Calculated properties

1. TiGaAl (I-4m2), Ni substituting for Al (next to 8 Al and 4 Ti), 1 in 8: PBE density of states within about 0.4 eV of the Fermi level 0.464 states/eV per atom
2. titanium molybdenum nitride Ti₃MoN₂ (Imm2), (010) facet, 6.2 Å slab: PBEsol density of states within about 0.2 eV of the Fermi level 1.000 states/eV per atom
3. barium zirconium titanium oxide Ba₂ZrTiO₆ (Pmm2), neutral missing Ti atom, 40-atom host supercell, chemical potentials taken from the elemental phases: PBEsol formation energy 14.89 eV
4. (010) ordered W₀.₅Mo₀.₅ surface (Cmmm), 11.2 Å slab: r2SCAN+rVV10 density of states within about 0.2 eV of the Fermi level 0.659 states/eV per atom
5. Ga3As2PO12 (C2): r2SCAN volume 13.5 Å³/atom
6. SbNiO₃ (R3), neutral Sb antisite on the Ni site (site 1 of 2), 40-atom host supercell, chemical potentials taken from the elemental phases: PBE formation energy 1.44 eV
7. AgHgLi₆ intermetallic (P4/mmm): LDA density of states within about 0.4 eV of the Fermi level 0.418 states/eV per atom
8. low cristobalite (SiO₂), (001) facet, 5.3 Å slab: PBE+rVV10L ionization energy 7.90 eV; vs lab value: SiO2 (amorphous): ionisation energy = 9.4 eV
9. ordered Cd₀.₅Zn₀.₅S (P4̄m2), substitutional Bi on the Cd site, doped at 1 in 8, biaxially strained by -1.5% in the (001) plane: PBE+D3 (remark: doubtful) net spin moment of the cell 0.926 μB
10. Mn₂IrAu intermetallic (P4/mmm), (110) facet, 5.9 Å slab: PBEsol (remark: not the ground state) surface energy 2.08 J/m2
11. Y6Cd2AlGaS14 (P3): LDA (remark: doubtful: it includes the strain energy of another functional's geometry) formation energy -1.72 eV/atom
12. stannite-type Cu₂CdSnSe₄: PBEsol calculated widest gap near the Fermi level 0.421 eV, calculated gap between filled and empty levels 0.000 eV; vs lab value: band gap = 0.96 eV (tetragonal)
13. YSbI6 (R3), sheet, 2 layers: r2SCAN+D3(BJ) electron affinity 3.51 eV
14. HfTiN2 (P-6m2): PET-OMAD-S (machine-learned potential) (remark: without LO-TO splitting) highest zone-center phonon frequency 680 cm-1
15. Ru, (111) film, about 13 Å thick, with Rh for the outermost Ru: LDA work function 5.34 eV
16. TiSi (Cmmm): PBE lattice constant a 3.648 Å, lattice constant b 4.194 Å, lattice constant c 3.819 Å
17. hexagonal GaS, ultrathin sheet, number of layers: 2: PBE0@PBE ionization energy 6.81 eV; vs lab value: GaS (P63/mmc): ionisation energy = 6.5 eV
18. Cs₂In₂Br₃F₃ (R3m): PET-MAD-S 1.6 (machine-learned potential) formation energy -2.11 eV/atom
19. chalcopyrite CuAlSe2 (I-42d), (110) surface, 7.9 Å film: PBE+D3(BJ) electron affinity 3.96 eV
20. (112̄0) CuPt-ordered Ga₀.₅Al₀.₅As surface (R3m), 6.1 Å slab: WC calculated smallest direct gap 0.488 eV
21. alpha-Ta: LDA density of states within about 0.4 eV of the Fermi level 1.231 states/eV per atom
22. α-MoO₃ (Pnma), ultrathin sheet, number of layers: 2: optB88-vdW cleavage energy 0.49 J/m2
23. MoRu₃ intermetallic (Fm3̄m): LDA density of states within about 0.4 eV of the Fermi level 1.894 states/eV per atom, largest spin moment on one atom 0.000 μB
24. CaBi₂ intermetallic (Cmcm): PET-OMat-S (machine-learned potential) volume 31.7 Å³/atom; vs lab value: volume = 30.82 Å³/atom (diffraction)
25. tantalum molybdenum sulfide TaMoS₄ (P6̄m2): rev-vdW-DF2 density of states within about 0.4 eV of the Fermi level 0.331 states/eV per atom
26. BiTeCl (P6₃mc): LDA mean electron effective mass 0.17 m_e; vs lab value: BiTeCl (P63mc): electron mass = 0.2 m_e (doped, in the basal plane, Shubnikov-de Haas oscillations)
27. C (Fmmm): HSEsol calculated gap between filled and empty levels 0.000 eV
28. ordered Hf₀.₅Zr₀.₅W₂ (F4̄3m), substitutional Ti on the Hf site, 1-in-4 replacement: PBE substitution energy 0.67 eV
29. Ge₁₁Si (P3m1): PBEsol shear modulus (Hill average) 49.59 GPa, Young's modulus (Hill average) 120.4 GPa, elastic constant C11 142.6 GPa, elastic constant C12 36.66 GPa, elastic constant C13 30.24 GPa
30. KYF4 (R-3m), (11-20) surface, 5.9 Å film: rev-vdW-DF2 (remark: doubtful: it includes the strain energy of another functional's geometry) surface energy 0.53 J/m2
31. IrCo2Ga3 (P4/mmm), neutral Ir vacancy, 24-atom cell: r2SCAN density of states within about 0.4 eV of the Fermi level 0.380 states/eV per atom, spin polarisation near the Fermi level 14.75 %, net spin moment of the cell 4.275 μB, largest spin moment on one atom 0.770 μB
32. Ge3SiO8 (P2/m), neutral O vacancy (site 4 of 4), 48-atom cell: r2SCAN mean outward shift of the defect site's first shell of neighbours -0.025 Å, largest shift of a host atom 0.161 Å